Within r2SCAN, K2BiNbO6 (Fm-3m) (at 2 GPa) is found to have a volume of 13.4 Å³ per atom.
Within LDA, trigonal Te (P3121) (-0.75% biaxial strain in the (11-20) plane) is found to have a volume of 31.8 Å³ per atom. In experiments on unstrained Te (P3121), the volume is 33.94 Å³/atom (diffraction).
MoS$_3$Se$_3$W$_2$ (Cm) (-0.75% biaxial strain in the (001) plane) was studied in optB88-vdW, where its volume equals 19.8 Å³ per atom.
C$_3$Hf$_3$SnTa (P3m1) (at 6 GPa) was studied in PET-OMAD-S (machine-learned potential), where its volume equals 15.8 Å³ per atom.
Hg$_2$Mg$_3$Se$_6$Zn (P3m1) was studied in PET-OMAD-S (machine-learned potential), where its volume equals 26.4 Å³ per atom.
Within LDA, IrAl2 (P4/mmm) (+0.5% uniaxial strain along [110]) is found to have a volume of 16.6 Å³ per atom.
Within MEAM (force field), Co$_2$Fe$_3$ (Fmmm) (-2% biaxial strain in the (100) plane) is found to have a volume of 11.3 Å³ per atom.
Within PET-OMat-S (machine-learned potential), Ti4GeSi3 (R3) is found to have a volume of 15.5 Å³ per atom.
Within PBEsol, Br$_3$I$_3$K$_2$S (R3m) is found to have a volume of 33.5 Å³ per atom.
MgO was studied in optB88-vdW, where its volume equals 9.7 Å³ per atom. As measured, it has a volume of 9.31 Å³/atom (296 K, diffraction).
GeO$_4$W (P2/c) was studied in r²SCAN+rVV10, where its volume equals 13.5 Å³ per atom.
Within PET-OMat-S (machine-learned potential), Sr2PdO3 (Immm) (+3.6% biaxial strain in the (001) plane) is found to have a volume of 16.4 Å³ per atom. In the lab, unstrained Sr2PdO3 (Immm) shows a volume of 15.05 Å³/atom (diffraction).
Within Buckingham (force field), O$_2$Ti (P3$_1$21) (-0.8% uniaxial strain along [1-100]) is found to have a volume of 21.4 Å³ per atom. In experiments on unstrained O2Ti (P42/mnm), the volume is 10.41 Å³/atom (diffraction).
AlGa$_3$In$_4$N$_7$P (Pm) was studied in PBE, where its volume equals 14.6 Å³ per atom.
Within PBEsol, MoO$_9$Re$_2$ (P$\bar{3}$m1) is found to have a volume of 13.4 Å³ per atom.
Within PBE, Cr2PAs (Pmn21) (+3% uniaxial strain along [010]) is found to have a volume of 13.4 Å³ per atom.